First-principles data

According to DFT-PBEsol, HfTaTi2O8 (Pmmm) has an atomic volume of 11 Å³/atom.
At the DFT-PBEsol level, Li2CoCl4 (Cmmm) (uniaxial [100] strain of +1.6%) shows an atomic volume of 18 Å³/atom.
At the DFT-PBEsol level, SrMn2As2 (P-3m1) (spin-paired calculation) shows an atomic volume of 19 Å³/atom.
At the rigid-ion Morse (force field) level, ZrSi2O6 (C222) (at 6 GPa) shows an atomic volume of 17 Å³/atom.
According to PET-OMAD-S+D3(BJ) (machine-learned potential), Al4TeSeS2 (P3m1) (P3m1 order with 0% unlike pairs) has an atomic volume of 23 Å³/atom.
At the DFT-PBEsol level, MgBi2TiO6 (R-3) ((0001) plane strained biaxially by -1.5%) shows an atomic volume of 12 Å³/atom.
At the DFT-PBEsol level, Rb2AgPO4 (P2_1/m) (at a pressure of 3 GPa) shows an atomic volume of 15 Å³/atom.
At the DFT (LDA) level, rutile MgF2 ((001) plane strained biaxially by -0.5%) shows an atomic volume of 11 Å³/atom. In experiments on unstrained MgF2 (P42/mnm), the volume is 10.73 Å³/atom (diffraction).
According to SevenNet-0 (machine-learned potential), Ca2TiTaO6 (P4/mmm) has an atomic volume of 13 Å³/atom.
At the DFT-PBEsol level, ordered VSe0.5S0.5 (P-6m2) shows an atomic volume of 14 Å³/atom.
At the DFT-PBE level, ordered Sn0.125Ge0.125Si0.75 (P-42m) (uniaxial [110] strain of +0.75%) shows an atomic volume of 23 Å³/atom.
At the DFT-PBEsol level, TiWTaC3 (P3m1) ((0001) plane strained biaxially by -1.5%) shows an atomic volume of 10 Å³/atom.
According to revPBE+D3(BJ), RbTlO (P4/nmm) (remark: doubtful: it relaxed to a cell whose proportions differ from the given one's by over 8%) has an atomic volume of 32 Å³/atom.
According to PET-OMat-S+D3(BJ) (machine-learned potential), InS (P6_3/mmc) has an atomic volume of 26 Å³/atom. In the lab, InS (Pnnm) shows a volume of 23.29 Å³/atom (diffraction).
According to DFT-PBEsol, In6GaSbAs6 (R3m) (at 0.5 GPa) has an atomic volume of 28 Å³/atom.
At the PET-OMat-S (machine-learned potential) level, AgCuAl3 (P2/m) (+0.5% uniaxial strain along [100]) shows an atomic volume of 17 Å³/atom.
At the DFT-PBE level, YTaO4 (P-4m2) shows an atomic volume of 12 Å³/atom. In experiments on YTaO4 (P2/c), the volume is 12.22 Å³/atom (diffraction).
According to DFT-PBEsol, CaMgOS (Cm) (remark: doubtful: the cells may differ in a second way, such as a distortion that only some of them made, so their differences needn't come from the stated change) has an atomic volume of 18 Å³/atom.
According to DFT-PBE, ordered Cs0.25K0.75Cl (R-3m) (uniaxial [11-20] strain of -0.8%) has an atomic volume of 35 Å³/atom.
At the DFT-PBEsol level, monoclinic CoGe (C2/m) (-1.6% biaxial strain in the (001) plane) shows an atomic volume of 13 Å³/atom.
According to DFT-PBE, ordered Ga0.8Al0.2P (I-4m2) has an atomic volume of 21 Å³/atom.
At the PBE+U level, Ba5V4O15 (P-3m1) shows an atomic volume of 14 Å³/atom.
According to PET-OMat-S (machine-learned potential), YAl2Si2 (P-3m1) has an atomic volume of 20 Å³/atom. When YAl2Si2 (P-3m1) is measured, the volume is 20.06 Å³/atom (diffraction).
At the DFT-PBE level, SnGeSTe (Cm) shows an atomic volume of 27 Å³/atom.
At the PBE+D3(BJ) level, Mg5Sn2O7 (C2/m) shows an atomic volume of 12 Å³/atom.
At the DFT (LDA) level, HfSSe (P3m1) shows an atomic volume of 22 Å³/atom.
According to DFT-PBE, TaNiAl2 (I-4m2) (+2% uniaxial strain along [110]) has an atomic volume of 15 Å³/atom.
At the rev-vdW-DF2 level, GaBNP (P3m1) shows an atomic volume of 13 Å³/atom.
According to DFT (LDA), AlScO3 (P3m1) has an atomic volume of 11 Å³/atom. Experimentally, AlScO3 (Pnma) has a volume of 9.30 Å³/atom (diffraction).
According to DFT-PBEsol, Mg2GeO2S2 (Cm) ((001) plane strained biaxially by -1.2%) has an atomic volume of 15 Å³/atom.
According to PET-OMat-S (machine-learned potential), Ti2AgIn (P4mm) has an atomic volume of 19 Å³/atom.
According to rigid-ion Morse (force field), Ba2ZrTiO6 (Fm-3m) ((001) plane strained biaxially by +1.5%) has an atomic volume of 14 Å³/atom.